Y3Li2Ag (P4/mmm)
functional: DFT-r2SCAN
density of states within about 0.2 eV of the Fermi level: 0.822 states/eV per atom
Drude plasma energy (mean over directions): 3.759 eV
Drude plasma energy (in the basal plane): 4.053 eV
Drude plasma energy (along c): 3.088 eV
resistivity times mean free path, ρλ (mean over directions): 15.38 10⁻¹⁶ Ω m²
resistivity times mean free path, ρλ (in the basal plane): 13.46 10⁻¹⁶ Ω m²

Sr3CaBi6 (No. 5)
functional: DFT-PBEsol
density of states within about 0.4 eV of the Fermi level: 0.422 states/eV per atom
shear modulus (Hill average): 17.15 GPa
Young's modulus (Hill average): 44.85 GPa
highest zone-centre vibration of the computed cell: 154.5 cm⁻¹
energy of mixing from Ca2Bi3 and Sr2Bi3 in the Immm structure: 3.550 meV/atom
Poisson's ratio (Hill average): 0.308

MnFe2Ni (No. 123), at p = 2.5 GPa
functional: DFT-HSE06
lowest optical phonon at the zone centre (negative if imaginary): 173.2 cm⁻¹

Ba2InO3Cl (P4/nmm)
functional: DFT-r2SCAN
remark: without LO-TO splitting
top optical phonon: 575 cm-1

Ag5Y (No. 123), lattice parameters set to Mg5Y values
functional: DFT (LDA)
density of states within about 0.2 eV of the Fermi level: 0.557 states/eV per atom

SrZnGa4 (P6/mmm)
functional: DFT-HSE06
density of states within about 0.2 eV of the Fermi level: 0.368 states/eV per atom

WC-type MoP, -3% isotropic strain within the (11-20) plane
functional: rSCAN
density of states within about 0.2 eV of the Fermi level: 0.405 states/eV per atom
mean Fermi velocity: 6.040 10⁵ m/s

SrAl2B2O7 (No. 155)
functional: DFT-r2SCAN
volume: 14.0 Å³/atom
measured: volume 13.84 Å³/atom (diffraction)